DFT (r2SCAN) run on FeCo3Ni3 [R3] finished: K_0 = 215 GPa
DFT (r2SCAN) run on PbDyCuSe3 [Pnma] finished: K_0 = 52 GPa
r²SCAN+U run on strontium magnesium tungsten oxide Sr₇MgW₁₆O₄₈ [C2/m, monoclinic] finished: K_0 = 104 GPa
DFT (r2SCAN) run on SrMg9In3 [C2/m] finished: K_0 = 40 GPa
DFT-PBEsol run on Ca-In compound Ca₂In [Pnma, orthorhombic] finished: K_0 = 30 GPa
DFT (r2SCAN) run on Cr-Rh compound Cr₂Rh₃ [I4/mmm, tetragonal] finished: K_0 = 201 GPa
r²SCAN+rVV10 run on thallium zirconium sulfide Tl₄ZrS₄ [P1̄, triclinic] finished: K_0 = 28 GPa
DFT-PBEsol run on La2Ni [Pnma] finished: K_0 = 45 GPa
DFT (r2SCAN) run on Pd9GaSn2 [I4mm] finished: K_0 = 169 GPa
DFT (r2SCAN) run on Ce2ThB6C3 [R-3m] finished: K_0 = 175 GPa
DFT (r2SCAN) run on Y-Mg-Cd compound Y₃Mg₂Cd [P3̄m1, trigonal] finished: K_0 = 49 GPa
DFT (r2SCAN) run on Hf₅N₅O₂ [C2/m, monoclinic] finished: K_0 = 255 GPa
DFT (r2SCAN) run on barium lanthanum oxide BaLaO [P4/nmm, tetragonal] finished: K_0 = 22 GPa
r²SCAN+rVV10 run on osmium platinum antimonide OsPtSb₆ [C2/m, monoclinic] finished: K_0 = 106 GPa
DFT (r2SCAN) run on cadmium zinc oxide CdZn₄O₅ [Cmc2₁, orthorhombic] finished: K_0 = 140 GPa
r²SCAN+U+rVV10 run on BaGd2NiO5 [Immm] finished: K_0 = 144 GPa
r²SCAN+rVV10 run on Li8As2Se [Immm] finished: K_0 = 38 GPa
DFT (r2SCAN) run on hexagonal FeGe [P6/mmm, hexagonal] finished: K_0 = 116 GPa [experimental value: bulk modulus = 135 GPa (hexagonal kagome parent cell, single crystal, high-pressure single-crystal XRD)]
DFT (r2SCAN) run on Ta6O [C2/m] finished: K_0 = 231 GPa
DFT (r2SCAN) run on CdSc2O4 [Pnma] finished: K_0 = 165 GPa
DFT (r2SCAN) run on niobium iron silicide Nb₄FeSi [P4/mcc, tetragonal] finished: K_0 = 187 GPa
DFT-PBEsol run on zinc gallium sulfide Zn₂₆GaS₂₇ [F4̄3m, cubic] finished: K_0 = 76 GPa
DFT (r2SCAN) run on TlBO2 [P41] finished: K_0 = 22 GPa
DFT (r2SCAN) run on Ca3Rh7B2 [R-3m] finished: K_0 = 144 GPa